First-principles data

ScAg5As (space group P4/mmm)
functional: LDA
computed band gap: 0.00 eV

CsCrTe2 (space group R3m), at 2 GPa
functional: MN15
largest spin moment on one atom: 3.670 μB

SiSe2 (space group Ibam)
functional: SevenNet-l3i5+D3(BJ) (machine-learned potential)
volume: 26.4 Å³/atom
observed: volume = 28.28 Å³/atom (diffraction)

pyrite-type GeN2
functional: MS2
volume: 8.7 Å³/atom